DFT results

Na2AgTiF7 (Cm) was studied in DFT-PBEsol (remark: doubtful), where its electron effective mass equals 2.90 m0. BeZn3SeTe3 (Cm) was studied in DFT-PBEsol, where its transverse sound velocity v_t of the polycrystalline aggregate equals 2.220 km/s and its Θ_D (elastic) equals 252.2 K. Rh3Sn (P6_3/mmc) was studied in DFT (LDA) (remark: doubtful: it includes the strain energy of another functional's geometry), where its formation energy from the elements equals -0.23 eV per atom. Within PET-MAD-S 1.6 (machine-learned potential), CsNaLiF3 (I4mm) (remark: doubtful: the cell and its end members may not have kept one structure) is found to have a mixing energy relative to CsNa2F3 and CsLi2F3 in the Immm structure of 8.053 meV/atom. Within DFT-HSE06, In3AlPAs3 (R3m) (+1.5% [1-100] uniaxial strain) (remark: without LO-TO splitting) is found to have a highest phonon wavenumber at q = 0 (without LO–TO splitting) of 365 cm-1. Within SevenNet-0 (machine-learned potential), wurtzite manganese(II) oxide (P6_3mc) (remark: not the ground state) is found to have a softest optical mode frequency at q = 0 (negative if unstable) of 93.20 cm-1. TiTaNi2Si2 (Amm2) was studied in HISS+SOC, where its cell volume per atom equals 13.3 A^3/atom. SnZn3Se3Te (P3m1) was studied in DFT-PBEsol (remark: doubtful), where its mean electronic dielectric constant ε_∞ equals 9.792 and its directionally averaged long-wavelength refractive index equals 3.129. Within MACE-MPA-0 (machine-learned potential), Hf4NiAl (I422) is found to have a cell volume per atom of 19.1 A^3/atom. Mg4ZnO5 (Immm) (at 6 GPa) was studied in rigid-ion Morse (force field), where its cell volume per atom equals 9.1 A^3/atom. Ga4Al2As5Sb (P3m1) was studied in DFT-PBEsol, where its elastic stiffness constant C44 equals 30.19 GPa, its VRH Poisson's ratio equals 0.263, its Vickers hardness predicted by an empirical model equals 5.481 GPa, its longitudinal wave speed c_L in a polycrystal equals 4.831 km/s, its transverse sound velocity v_t of the polycrystalline aggregate equals 2.741 km/s and its Θ_D (elastic) equals 315.6 K. Ba2AuN (R3m) was studied in PET-MAD-S 1.6 (machine-learned potential) (remark: without LO-TO splitting), where its highest phonon wavenumber at q = 0 (without LO–TO splitting) equals 328 cm-1. L12 Mg3In (Pm-3m) was studied in HISS (remark: without LO-TO splitting), where its highest phonon wavenumber at q = 0 (without LO–TO splitting) equals 241 cm-1. Within DFT-HSE06, Sc4AlN5 (I4/m) is found to have a formation energy from the elements of -1.86 eV per atom. Within PET-OMAD-S (machine-learned potential), Ga2AlP2Bi (I-4m2) is found to have a modulus of rigidity (Hill average) of 29.43 GPa, an E_VRH of 76.42 GPa, an elastic stiffness constant C11 of 102.6 GPa, an elastic stiffness constant C12 of 38.34 GPa, an elastic stiffness constant C13 of 49.17 GPa and an elastic stiffness constant C33 of 89.85 GPa. body-centered tetragonal indium (+1% [001] uniaxial strain) was studied in DFT-r2SCAN, where its electrical resistivity at 300 K equals 9.7 μΩ cm. When unstrained In (I4/mmm) is measured, the resistivity is 8.37 μΩ cm (293 K, handbook value). MgCdSe2 (R3m) was studied in DFT-PBEsol, where its softest optical mode frequency at q = 0 (negative if unstable) equals 29.52 cm-1. BaTiP2S8 (P-3) was studied in HISS, where its calculated electronic band gap equals 1.94 eV. NaLi2YP2 (P-3m1) (on the lattice of NaLi2YAs2) was studied in DFT-HSE06, where its calculated electronic band gap equals 1.15 eV. Within rVV10, Cu2Te (C2/m) is found to have a density of states within about 0.2 eV of the Fermi energy of 0.259 states/eV per atom. Within PBE0, LiNbRhGa (F-43m) is found to have a calculated direct band gap of 2.163 eV. ZrAuIn (F-43m) was studied in GAM, where its calculated electronic band gap equals 0.42 eV. Within DFT-r2SCAN, AlB2-type TiB2 (P6/mmm) (-2.25% uniaxial strain along [11-20]) is found to have a c-axis length of 3.237 Å, a mass per unit volume of 4.594 g/cc, an average nearest-neighbor distance ⟨d_NN⟩ of 1.933 Å, a d_min(Ti–first shell) of 2.359 Å, a longest Ti–X distance (X = first-shell neighbor) of 2.385 Å and a mean transverse strain ε_trans of 0.322 %. As measured, unstrained TiB2 (AlB2 type, P6/mmm) has a = 3.03, c = 3.23 Å. As measured, unstrained TiB2 (P6/mmm) has a density of 4.5 g/cm³ (pore-free). Ta3As (Pm-3n) (cell parameters taken from V3As) was studied in HSEsol (remark: doubtful), where its density of states within about 0.2 eV of the Fermi energy equals 0.240 states/eV per atom. Pb3CdSeTe3 (Amm2) was studied in GFN1-xTB (tight binding) (remark: doubtful: it relaxed to a cell whose proportions differ from the given one's by over 8%; without LO-TO splitting), where its highest phonon wavenumber at q = 0 (without LO–TO splitting) equals 163 cm-1. Pd4CuIn (P3m1) was studied in MS1 (remark: doubtful: the cells may be in different spin or electronic states, so their differences needn't come from the stated change), where its density of states within about 0.2 eV of the Fermi energy equals 1.260 states/eV per atom. Within PET-OMat-S+D3(BJ) (machine-learned potential), Cd4S2SeTe (P3m1) is found to have a formation energy from the elements of -0.54 eV per atom. Within PET-OMAD-S (machine-learned potential), CaAuSb (Amm2) is found to have a cell volume per atom of 24.9 A^3/atom. Experimentally, CaAuSb (P63/mmc) has a volume of 23.85 Å³/atom (diffraction). Within rVV10, Sc2SiGeSe6 (R3) (under biaxial strain of -4.5% in the (0001) plane) (remark: without LO-TO splitting) is found to have a highest phonon wavenumber at q = 0 (without LO–TO splitting) of 438 cm-1. Within PET-OMAD-S (machine-learned potential), Ge4Sn (C2/m) is found to have a formation energy from the elements of 0.03 eV per atom. Within DFT-r2SCAN, NbRuPdCu (Pmmm) (remark: without LO-TO splitting) is found to have a highest phonon wavenumber at q = 0 (without LO–TO splitting) of 229 cm-1. RbKAu2SeS (Amm2) was studied in DFT-PBEsol, where its cell volume per atom equals 29.5 A^3/atom.